Computed values

Crystal	Symmetry	System	Method	Remark	Calculated VBM–CBM gap [eV]	experiment
ordered Mg0.2Zn0.8Te	I-4	-	HSE06	-	2.40	-
CaAg2	Imma	-	HSE06	-	0.00	-
F6SrV	R-3m	-1% isotropic strain within the (11-20) plane	HSE06	doubtful: the cells may differ in a second way, such as a distortion that only some of them made, so their differences needn't come from the stated change	3.23	-
Al3AsP2	P-4m2	-	HSE06	-	2.03	-
Co3Ni	P-6m2	-	SOGGA11	-	0.00	-
AlSb	F-43m	-	HSE06	-	1.78	band gap 1.58 eV (zincblende, 300 K)
AlCl4Cu	C2	-	GW (G0W0@HSE06)	-	5.55	AlCl4Cu (P-42c): optical gap 4.39 eV (powder, diffuse reflectance)
RbK2LaBr6	R3	+1% biaxial strain in the (0001) plane	N12-SX	-	5.81	-
MgSe	P42/mnm	+2.25% shear strain between [001] and [110]	PBEsol+D3(BJ)	-	2.50	unstrained MgSe (zincblende, F-43m): band gap 4.0 eV
Ca3PbS4	P4/mmm	-	HSE06	-	1.75	-
C3Mo2Ta2	C2/m	-	optB86b-vdW	-	0.00	-
BN	F-43m	-	PBEsol+D3(BJ)	-	4.31	band gap 6.1 eV (zinc blende, indirect)
As2CdPb	P-4m2	fixed CdSnAs2 cell	HSEsol	-	0.00	-
IrRhTaZn	I-4m2	+1.5% strain along [001], no Poisson relaxation	HSE06	-	0.00	-
AuBa2ClO2	R-3m	under biaxial strain of +2% in the (11-20) plane, other dimensions fixed	PBEsol	-	2.25	-
CuTi3	Pm-3n	-	MS2	-	0.00	-